triclinic InGa2NPAs (space group P1, no. 1); PET-MAD-S 1.6 (machine-learned potential); E_form: -0.27 eV/atom
tetragonal LaSc2Zn (space group P4/mmm, no. 123); AM05; lowest Γ-point phonon frequency excluding acoustic modes (imaginary reported as negative): 89.47 cm-1
SnH4 (space group I-43m); r2SCAN+D3(BJ); volume: 16.1 Å³/atom
3R-MoSSe (space group R3m), at 4 GPa; rev-vdW-DF2; theoretical minimum direct energy gap: 1.675 eV
cubic AuSn (space group Pm-3m, no. 221); MACE-MPA-0 (machine-learned potential); relative energy E_rel (reference: P63/mmc structure): 123.7 meV/atom
Cr6AlGe (space group Pm-3), on the lattice of Mo6AlGe; MACE-MPA-0 (machine-learned potential); lowest Γ-point phonon frequency excluding acoustic modes (imaginary reported as negative): 55.34 cm-1
rhombohedral Ba2BiI (space group R-3m, no. 166); DFT-LDA; theoretical bandgap: 0.60 eV
Rb2NaZnF6 (space group Fm-3m); r2SCAN meta-GGA; volume: 14.9 Å³/atom
orthorhombic CuGaC4P2N2 (space group Cmm2, no. 35); DFT (PBEsol); volume: 23.8 Å³/atom
rhombohedral Tl2Ga2Se3Te (space group R3m, no. 160), +0.8% biaxial strain in the (0001) plane; r2SCAN+D3(BJ); relative change in the (0001) interplanar spacing: -0.614 %
rhombohedral CaAg4Sb2 (space group R-3m, no. 166); N12-SX; density of states within about 0.2 eV of the Fermi energy: 0.136 states/eV per atom
rhombohedral Cd5SeTe4 (space group R3m, no. 160), -1% biaxial strain in the (0001) plane; Stillinger-Weber (force field); lowest Γ-point phonon frequency excluding acoustic modes (imaginary reported as negative): 30.99 cm-1
orthorhombic K5ClI4 (space group Immm, no. 71); r2SCAN meta-GGA; E_form: -1.89 eV/atom
tetragonal BaAuZn2Sn (space group I4mm, no. 107); r2SCAN+SOC; E_form: -0.51 eV/atom
orthorhombic Rb3Li2I5 (space group Immm, no. 71); r2SCAN meta-GGA; lowest Γ-point phonon frequency excluding acoustic modes (imaginary reported as negative): -69.28 cm-1; directionally averaged long-wavelength refractive index: 1.757
Zr3S5Te (space group P3m1); r2SCAN+rVV10; lowest Γ-point phonon frequency excluding acoustic modes (imaginary reported as negative): 21.99 cm-1
tetragonal Au2Cu2TiS4 (space group I-42m, no. 121); evGW0@r2SCAN; theoretical minimum direct energy gap: 1.322 eV
rhombohedral HgRhF6 (space group R-3, no. 148); HSE06 hybrid DFT; theoretical bandgap: 2.15 eV
tetragonal Li2O (dilithium oxide) (space group P42/mnm, no. 136), +1.5% uniaxial strain along [100]; HSE12s; theoretical bandgap: 5.50 eV [experiment: unstrained Li2O (Fm-3m): band gap = 8.0 eV]
TaNb6Zn (space group Pm-3); MACE-MPA-0 (machine-learned potential); bulk elastic modulus: 150 GPa
monoclinic InAl2P2Sb (space group Cm, no. 8), +2.4% uniaxial strain along [100]; PET-OMat-S (machine-learned potential); volume: 25.7 Å³/atom
rhombohedral Al5N2P2Sb (space group R3m, no. 160); r2SCAN+SOC; volume: 17.4 Å³/atom
trigonal ZnVF6 (space group P312, no. 149), on the lattice of ZnNbF6; r2SCAN meta-GGA; net magnetic moment μ: 0.12 μ_B/atom
AlB2-type magnesium diboride, +3% uniaxial strain along [11-20], other dimensions held; mBEEF; density of states within about 0.2 eV of the Fermi energy: 0.217 states/eV per atom; mean Fermi velocity ⟨vF⟩: 8.605 10⁵ m/s; energy difference ΔE with respect to the unstrained lattice: 11.10 meV/atom; uniaxial normal stress (compression negative): 12.84 GPa